Within r²SCAN+U, MnFe₂VSb(PO₄)₆ [R3, rhombohedral] is found to have a largest atomic magnetic moment of 4.39 Bohr magnetons, a magnetization of 0.13 T and an E(lowest non-FM order) − E(FM) of -6 meV per magnetic atom.
Y4N2Te3 [Pnnm] was studied in hybrid DFT (HSE06), where its calculated band gap equals 0.9 eV.
FeAlO₃ [C2/m, monoclinic] was studied in a learned potential, on slabs that it relaxed and DFT didn't, where its area-weighted surface energy of the Wulff shape (MLIP-relaxed slabs, no DFT relaxation) equals 1.09 J m-2, its area fraction of the dominant facet family in the Wulff shape (MLIP-relaxed slabs, no DFT relaxation) equals 44 %, its Wulff shape flatness (MLIP-relaxed slabs, no DFT relaxation) equals 1.55, its elongation of the equilibrium crystal shape from slabs relaxed with a machine-learned potential rather than DFT equals 1.26 and its Wulff shape sphericity (MLIP-relaxed slabs, no DFT relaxation) equals 0.82.
BaLaThSc2SiSbS [P4/nmm] was studied in DFT (r2SCAN), where its volumetric mass density equals 5.77 g/cc, its cohesion energy equals 4.97 eV/atom and its electronic density of states at the Fermi level N(E_F) equals 0.548 per eV per atom.
Cd₂In₂Se₅ [R3m, rhombohedral] (spin-paired calculation) was studied in r²SCAN+rVV10, where its mean atomic volume equals 28 Å³ per atom.
Cs₂Ni₃In₅ [P6/mmm, hexagonal] was studied in r²SCAN+rVV10, where its mean atomic volume equals 34 Å³ per atom.
The (0001) surface of LuCl₂ [P6₃/mmc, hexagonal] was studied in r²SCAN+D4, where its valence band maximum below the vacuum level equals 4.4 eV.
Experimentally, YB2C2 (P4/mbm) has a bulk modulus of 116 GPa (polycrystal). YB₂C₂ [P4/mbm, tetragonal] was studied in DFT (r2SCAN), where its bulk modulus K equals 185 GPa.